BaSrIn4O8 in Pm, #6, P = 4 GPa by SevenNet-l3i5 (machine-learned potential) → volume 15.3 Å³/atom
YPb2 in I41/amd by r2SCAN meta-GGA → formation energy -0.26 eV/atom; vs experiment: YPb2 (phase not stated): formation enthalpy = -111.7 kJ/mol (direct isoperibol calorimetry)
Zn2GaMg in Pmma, #51, [001] axis strained by +2%, remaining dimensions unchanged by HSE12s+SOC → calculated band gap 0.00 eV
TaMo2S5Te in P3m1, #156 by rev-vdW-DF2 → lowest optical phonon at the zone centre (negative if imaginary) 20.76 cm⁻¹
Pb2Mg6Se4Te3S in Fmm2, #42 by CHGNet 0.3.0 (machine-learned potential) → volume 31.8 Å³/atom
MnCo8 in I4/mmm, #139 by DFT (PBEsol) → volume 10.7 Å³/atom
rocksalt scandium monoselenide in Fm-3m, #225 by rSCAN → density of states within about 0.2 eV of the Fermi level 0.609 states/eV per atom, mean Fermi velocity 6.602 10⁵ m/s
Cd3SnTe4 in Pm-3m, #221, [110], [001] shear strain component = +1.5% by r2SCAN-L → density of states within about 0.2 eV of the Fermi level 0.185 states/eV per atom, energy relative to the unstrained cell 0.391 meV/atom, shear stress 0.292 GPa
VO (vanadium(II) oxide) in P-62m, #189 by DFT-LDA (remark: doubtful) → volume 9.2 Å³/atom; vs experiment: VO (Fm-3m): volume = 8.74 Å³/atom (diffraction)
PuGe in Pnma, #62 by HSE12 → calculated band gap 0.00 eV
NaRuBiSbO6 in R3, -1.2% biaxial strain in the (0001) plane by CHGNet 0.3.0 (machine-learned potential) → energy relative to the unstrained cell 1.656 meV/atom, mean in-plane stress, positive in tension -1.490 GPa
ScMn2Sn2 in I4/mmm, #139 by MACE-MPA-0 (machine-learned potential) (remark: not the ground state; without LO-TO splitting) → highest zone-center phonon frequency 224 cm-1
FeNi9Zn2 in P4/mmm by r2SCAN meta-GGA → formation energy -0.12 eV/atom
MnCu2Zn in P4/mmm, #123 by r2SCAN meta-GGA → net magnetic moment 0.00 μB/atom
Ca3HfTiO7 in I4mm, #107, P = 12 GPa by DFT (PBEsol) → calculated band gap 1.83 eV
coesite (silicon(IV) oxide), +1.6% (010) biaxial strain, out-of-plane dimension fixed by DSH → calculated band gap 9.97 eV; vs experiment: unstrained SiO2 (hexagonal, P3121): band gap = 8.9 eV (direct)
K2PbCl4 in C2/m by PBE0 → calculated band gap 5.13 eV
Cd3Hg3S2Te4 in Pm by DFT-LDA (remark: doubtful: it includes the strain energy of another functional's geometry) → formation energy -0.23 eV/atom
ScPt2Ga in Cmcm, #63 by r2SCAN meta-GGA → density of states within about 0.2 eV of the Fermi level 0.421 states/eV per atom
CoSnO3 (cobalt metastannate) in R-3, #148, -1% [0001] uniaxial strain by HSE06 hybrid DFT → largest spin moment on one atom 2.735 μB, energy relative to the unstrained cell 0.756 meV/atom, uniaxial stress, positive in tension -1.873 GPa
Ca2AgAuAs2 in Pmmn, #59 by r2SCAN meta-GGA → volume 22.4 Å³/atom
Ba7Y3O2 in Cmmm, #65 by r2SCAN meta-GGA (remark: doubtful: it relaxed to a cell whose proportions differ from the given one's by over 8%) → bulk modulus 15 GPa
In2AlN3 in P-3m1, #164 by v2-sregTM → calculated band gap 1.36 eV
Sn2Cd3SeTe4 in I4mm by r2SCAN meta-GGA → density of states within about 0.2 eV of the Fermi level 0.170 states/eV per atom
NaLiMnS2 in Cm, #8 by DFT (PBEsol) → formation energy -0.99 eV/atom
SrCu2Ga2 in P4/nmm, #129 by r2SCAN meta-GGA → density of states within about 0.2 eV of the Fermi level 0.425 states/eV per atom
CsVCl3 (cesium trichlorovanadate(II)) in P63/mmc, #194, (0001) in-plane biaxial strain of +1.5% by N12 (remark: doubtful: the run may have ended in a false, metastable or unconverged electronic or spin state) → net magnetic moment 0.45 μB/atom
KTlAu2I4 in I222, #23 by DFT-LDA → calculated band gap 2.52 eV
Ti2RuNi2Al5 in P4/mmm, #123 by DFT (PBEsol) → density of states within about 0.2 eV of the Fermi level 0.642 states/eV per atom, shear modulus (Hill average) 75.61 GPa, Young's modulus (Hill average) 193.5 GPa, elastic constant C11 231.9 GPa, elastic constant C12 98.88 GPa, elastic constant C13 123.0 GPa
Zn2InAs2 in I4/mmm, #139 by HSEsol+SOC → density of states within about 0.2 eV of the Fermi level 0.279 states/eV per atom
TiAl3-type VPt3, (100) in-plane biaxial strain of +0.75% by DFT (PBEsol) → net magnetic moment 0.13 μB/atom; vs experiment: unstrained VPt3 (I4/mmm): saturation moment per atom = 0.025 μB (4.2 K, high-field magnetization to 150 kOe)
C4F6 in R-3m by r2SCAN+D3(BJ) (remark: doubtful) → lattice constant a 7.695 Å, lattice constant c 7.969 Å, mean distance from the F site to its first shell of neighbours 1.341 Å